Computed values

PET-OMAD-S (machine-learned potential) run on AlB2-type scandium diboride [P6/mmm, #191], at p = 5 GPa (remark: without LO-TO splitting) finished: top zone-centre optical mode = 795 cm^-1
PBE run on Ag2In [R-3m, #166] finished: mean Fermi speed = 11.59 10⁵ m/s, Drude plasma energy ħω_p averaged over directions = 8.652 eV, Drude ħω_p (ab-plane component) = 8.831 eV, unscreened plasma frequency along c = 8.283 eV, ρ × λ (directional average) = 8.612 10⁻¹⁶ Ω m², in-plane ρλ product = 8.075 10⁻¹⁶ Ω m²
PBEsol run on loellingite iron diarsenide (remark: doubtful: the gap is so narrow that the bands may be inverted) finished: effective mass of electrons = 1.43 m_0
PET-OMat-S+D3(BJ) (machine-learned potential) run on NiSi3P4 [I-42m, #121], (001) in-plane biaxial strain of -4.5% finished: volume per atom = 16 Å^3/atom; vs expt.: unstrained NiSi3P4 (I-42m): volume 17.22 Å³/atom (diffraction)
PBEsol run on alpha-trilithium antimonide finished: elastic stiffness c13 = 1.76 GPa, elastic stiffness c33 = 76.54 GPa, elastic stiffness c44 = 16.35 GPa, Poisson's ratio νH in the Hill approximation = 0.172, speed of sound (longitudinal, polycrystalline) = 4.539 km s⁻¹, shear sound speed (polycrystalline) = 2.856 km s⁻¹
PBEsol run on GaBP2 [P3m1, #156] finished: bulk modulus K = 112 GPa
PBEsol run on cristobalite-type boron orthophosphate, (001) in-plane biaxial strain of +1.5% finished: shear sound speed (polycrystalline) = 4.662 km s⁻¹, θD from elastic constants = 684.6 K
PBEsol run on calcium monoselenide [P63/mmc, #194] finished: D_calc = 3.181 g/cm³, average nearest-neighbour interatomic distance = 2.868 Å, lattice parameter along the a axis = 4.968 Å, cell parameter along the c axis = 5.815 Å, mean distance d_avg of the 4 nearest atoms from the Ca site = 2.878 Å; vs expt.: CaSe (cubic, Fm-3m): density 3.8 g/cm³ (298 K)
PET-MAD-S 1.6 (machine-learned potential) run on ZrWTi2C4 [I-4m2, #119] finished: volume per atom = 11 Å^3/atom
HSE06@PBE run on lithium nitrate [R-3c, #167], (0001) in-plane biaxial strain of +1.6% finished: calculated minimum direct band gap = 5.596 eV
PBEsol run on Ga4P3As [P-4m2, #115] finished: shear modulus (VRH average) = 50.56 GPa, Young's modulus (Voigt–Reuss–Hill average) = 125.7 GPa, elastic stiffness c11 = 157.8 GPa, elastic stiffness c12 = 28.77 GPa, elastic stiffness c13 = 57.78 GPa
PBEsol run on MoRu5 [P-6m2] finished: bulk resistivity at room temperature = 13 μΩ cm
optB88-vdW run on NaNCO [R3m, #160], (0001) in-plane biaxial strain of -1% finished: effective mass of electrons = 0.64 m_0
PBE run on In2AlP3 [I-4m2, #119] finished: calculated energy gap = 1.3 eV
PBE run on TaNbC2 [P4/mmm, #123] finished: DOS near EF (about ±0.2 eV) = 0.334 states/eV per atom, mean Fermi speed = 8.656 10⁵ m/s
revPBE+D3(BJ) run on zinc-blende ZnTe, (001) in-plane biaxial strain of -1.2% finished: directional harmonic mean hole mass ⟨1/mh*⟩⁻¹ = 0.202 m_0, strain energy = 1.542 meV/atom, mean in-plane stress σ∥ (positive = tensile) = -0.755 GPa; vs expt.: unstrained ZnTe (F-43m): hole mass 0.68 m_e
GW (G0W0@PBE) run on inverse perovskite barium lithium fluoride, at p = 6 GPa finished: calculated energy gap = 10.0 eV; vs expt.: LiBaF3 (Pm-3m) at ambient pressure: band gap 9.8 eV
PBEsol run on rhombohedral tetraaluminium tricarbide, at p = 12 GPa finished: shear modulus (VRH average) = 124.5 GPa, Young's modulus (Voigt–Reuss–Hill average) = 312.0 GPa, elastic stiffness c11 = 394.0 GPa, elastic stiffness c12 = 166.7 GPa, elastic stiffness c13 = 81.52 GPa
PBE run on 3R-copper aluminum dioxide, (0001) in-plane biaxial strain of +1% (remark: without LO-TO splitting) finished: top zone-centre optical mode = 724 cm^-1; vs expt.: unstrained CuAlO2 (delafossite 3R, R-3m): highest zone-centre phonon 773 cm⁻¹ (powder, 300 K, Raman spectroscopy)
PBEsol run on ZrScN2 [P4/mmm, #123], superlattice, 1/1 stacking finished: D_calc = 5.956 g/cm³, average nearest-neighbour interatomic distance = 2.250 Å, lattice parameter along the a axis = 3.189 Å, cell parameter along the c axis = 4.500 Å, average distance from Zr to its 6 nearest neighbors = 2.254 Å, average distance from Sc to its 6 nearest neighbors = 2.254 Å
PBEsol run on face-centered cubic platinum finished: bulk modulus K = 290 GPa; vs expt.: bulk modulus 280 GPa (isothermal)
WC run on ScCuSn [F-43m, #216] finished: DOS near EF (about ±0.2 eV) = 0.174 states/eV per atom, mean Fermi speed = 3.889 10⁵ m/s
PBE+D3 run on beryllium [P63/mmc, #194], at p = 5 GPa finished: calculated energy gap = 0.0 eV; vs expt.: Be (P63/mmc) at ambient pressure: band gap 0 eV (a metal, no gap)
PBEsol run on wolframite indium orthotantalate [P2/c, #13], same cell size and shape as YTaO4 finished: calculated energy gap = 3.2 eV
PBEsol run on dhcp metallic silver finished: volume per atom = 17 Å^3/atom; vs expt.: volume 18.04 Å³/atom (diffraction)
HSE06@PBE run on lanthanum oxyselenide [P-3m1, #164], +1.5% [0001] uniaxial strain finished: calculated energy gap = 3.4 eV
PBEsol run on cubic BAs [F-43m] finished: Poisson's ratio νH in the Hill approximation = 0.151, speed of sound (longitudinal, polycrystalline) = 7.731 km s⁻¹, shear sound speed (polycrystalline) = 4.955 km s⁻¹, θD from elastic constants = 678.0 K; vs expt.: Poisson's ratio 0.22 (cubic), Debye temperature 800 K (zincblende)
PBE+D3 run on sodium monoxide [Fm-3m, #225] finished: volume per atom = 14 Å^3/atom; vs expt.: volume 14.25 Å³/atom (diffraction)
PBE run on kotulskite (palladium monotelluride) [P63/mmc, #194] finished: volume per atom = 22 Å^3/atom; vs expt.: volume 21.17 Å³/atom (diffraction)
PBEsol run on CdSnS2 [R3m, #160], same cell size and shape as CdZnS2 (remark: without LO-TO splitting) finished: top zone-centre optical mode = 283 cm^-1
r2SCAN run on rock-salt NaCl, same cell size and shape as AgCl finished: calculated energy gap = 6.2 eV; vs expt.: unstrained NaCl (rock-salt, Fm-3m): band gap 8.5 eV (approximate)
PBE0@PBE run on SnGeO4 [Cmmm, #65] finished: calculated energy gap = 3.5 eV